Calculations on the (0001) Sc5Te3 surface (space group P63/mcm, No. 193) with r2SCAN+rVV10 yield a surface energy of 0.9 J/m2.
Calculations on Ca7Zr4ReO16 (space group P1, No. 1) with r2SCAN (remark: the magnetic order is undecided) yield a net magnetic moment of 0.1 μB/atom.
With r2SCAN, we obtain for the (110) surface of CsCl-type RhIn (space group Pm-3m) (remark: on (110), next to Rh) a barrier to splitting gaseous CH4 in r2SCAN of 0.87 eV, a transition-state energy for splitting CH4 in r2SCAN of 0.87 eV and an energy of CH4's fragments side by side in r2SCAN of 0.47 eV.
Calculations on Co2Ir (space group Cmcm, No. 63) with r2SCAN+rVV10 yield a bulk modulus of 253 GPa.
With r2SCAN+rVV10, we obtain for the (012) Zr3Fe4Si4 surface (space group Immm, No. 71) a surface energy of 2.4 J/m2.
Calculations on Mg2Pt5Ge (space group Pbam, No. 55) with r2SCAN yield a net magnetic moment of 0.0 μB/atom.
Calculations on Pt5Be4Cd (space group P4/mmm, No. 123) with LDA yield a calculated band gap of 0.0 eV.
With AMSET in r2SCAN with spin-orbit coupling, we obtain for SbSiTe3 (space group R-3, No. 148) (temperature: 300, carriers: holes, doping: 19) a mobility of holes at 300 K by AMSET of 35 cm²/(V s) and a Seebeck coefficient with 10¹⁹ holes per cm³ at 300 K by AMSET of 320 μV/K. In the lab, it shows a hole mobility of 60 cm²/(V s) (polycrystal, 5.6e+19 carriers per cm³, 295 K, Hall mobility).